Simulation summary

In experiments on MgAl2O4 (Fd-3m), the formation enthalpy is -2300.3 kJ/mol (spinel, 298 K, assessed for consistency with phase equilibria). At the hybrid DFT (HSE06) level, magnesium aluminum oxide spinel shows an E_form of -3.10 eV/atom.

According to DFT (r2SCAN), Hg2 Sn1 Th1 [P4/mmm] has an E_form of -0.38 eV/atom.

According to r²SCAN+rVV10, Ge1 In1 Se3 [P-31m] has a net spin moment of 0.00 Bohr magnetons per atom.

According to DFT (r2SCAN), the (21-31) facet of Au2 Ta1 [P6/mmm] has a work function of 4.53 eV.

At the hybrid DFT (HSE06) level, Ag1 Sc1 Se2 [P2_12_12_1] shows a calculated smallest direct gap of 1.67 eV.

According to DFT (r2SCAN), the (010) facet of Cd3 Cs1 Li1 O4 [Cm] has an E_surf of 0.78 J/m².

According to DFT (r2SCAN), the (110) facet of Hf2 Zn1 [I4/mmm] has an E_surf of 2.02 J/m².

At the hybrid DFT (HSE06) level, BaZr(BO3)2 (barium zirconium borate) [R-3c] shows a net spin moment of 0.00 Bohr magnetons per atom.

At the DFT (r2SCAN) level, the (001) facet of Sb2 Sn1 Ti5 [I4/mcm] shows a work function of 3.77 eV.

At the rev-vdW-DF2 level, SiICl2 [P-1] shows an average volume per atom of 33.1 Å³/atom.

According to DFT (r2SCAN), B2 Fe1 Mn1 [Amm2] has a G of 188 GPa and an E-modulus of 446 GPa.

At the DFT (r2SCAN) level, C2 F6 Na2 O4 Sb2 [C2/c] shows a net spin moment of 0.00 Bohr magnetons per atom.

At the r²SCAN+DMFT at 600 K with a fixed double counting, paramagnetic level, Fe2Ga [Pnma] shows a DMFT spectral gap in the paramagnetic state of 0.0 eV, a largest single-axis instantaneous local moment from dynamical mean-field theory of 2.34 μ_B and a largest long-lived local moment of the paramagnet along a single axis from dynamical mean-field theory of 1.81 μ_B.

At the DFT (r2SCAN) level, Al4 Ba1 Se7 [Pc] shows a net spin moment of 0.00 Bohr magnetons per atom.

Experiment gives LaFe4P12 (Im-3) a volume of 14.13 Å³/atom (diffraction). At the DFT (r2SCAN) level, filled skutterudite LaFe4P12 shows an average volume per atom of 14.0 Å³/atom.

According to hybrid DFT (HSE06), Be1 Ca1 O5 Y2 [Pna2_1] has a calculated smallest direct gap of 5.76 eV.

According to DFT (r2SCAN), Mn1 Pd5 [P-62m] (remark: the magnetic order is undecided) has a maximum on-site magnetic moment of 4.23 μ_B, a saturation magnetisation μ_0M_s of 0.73 T, a Fermi-level spin polarization magnitude of 50.5 % and an energy by which FM order is favored over the best competing order of 6 meV per magnetic atom.

According to r²SCAN+rVV10, Bi2 Sc3 Te1 [C2/m] has a density-of-states ratio g(E_F)/⟨g(E)⟩ (average taken on the emptier side) of 2.16 and an average electronic DOS on the emptier side of E_F of 0.18 per eV per atom.

Experimentally, HfSiO4 (I41/amd) has a formation enthalpy of -2050.6 kJ/mol (hafnon (zircon structure), 298 K, drop solution calorimetry). According to the RPA on formation and cohesion (on r²SCAN's orbitals), HfSiO4 [I41/amd] has a formation energy in the random phase approximation of -3.45 eV/atom and an atomisation energy per atom within the random phase approximation (RPA) of 6.89 eV/atom.

According to r²SCAN+rVV10, the (331) facet of NaCl-type silicon monotelluride has an E_surf of 0.47 J/m².

According to DFT (r2SCAN), C3 Nb2 Zr2 [R-3m] has a calculated E_gap of 0.00 eV.

At the DFT (r2SCAN) level, Ca1 Rh4 Y1 [F-43m] shows a G of 62 GPa and an E-modulus of 163 GPa.

At the DFT (r2SCAN) level, the (310) facet of Ca1 Cu3 Ni4 O12 [Im-3] shows an E_surf of 1.59 J/m².

According to r²SCAN+rVV10, Se2 Te4 V3 [C2/m] has an average volume per atom of 24.4 Å³/atom.

According to DFT (r2SCAN), Fe13Ge3 [Pm-3m] (remark: not an altermagnet) has a maximum spin polarization of the current over all directions of 0.00 %, a max. AM spin splitting of 0.00 eV and a mean altermagnetic spin-splitting energy ⟨ΔE⟩ of 0.000 eV.

At the DFT (r2SCAN) level, Co3 Ga2 Mn1 [Cmmm] shows an E_form of -0.20 eV/atom.

At the hybrid DFT (HSE06) level, In2 S1 Sn1 [I-42d] shows a Young's modulus calculated with HSE06 of 48 GPa, a G_HSE06 of 18 GPa and a bulk modulus (K) of 42.3 GPa.

According to PBEsol+DMFT at 600 K, α-cobalt metavanadate has a magnetic-ion share of the DMFT DOS at the gap edge where that share is smaller (0 if gapless or if a wide band sets the gap) of 3 %.

At the DFT (r2SCAN) level, NaSrP [P-62m] shows an E_form of -0.99 eV/atom.

At the DFT (r2SCAN) level, Fe3Ni12Ge [P4/mmm] shows a G of 103 GPa and an E-modulus of 265 GPa.

At the r²SCAN+DMFT at 600 K with a fixed double counting level, Al1 Co1 Mn2 [F-43m] shows a magnetic-ion share of the DMFT DOS at the gap edge where that share is smaller (0 if gapless or if a wide band sets the gap) of 0.00 %.

At the DFT (r2SCAN) level, the (100) facet of Hg1 Mg1 P4 Sn2 [I-4] shows an ionization potential of 5.28 eV.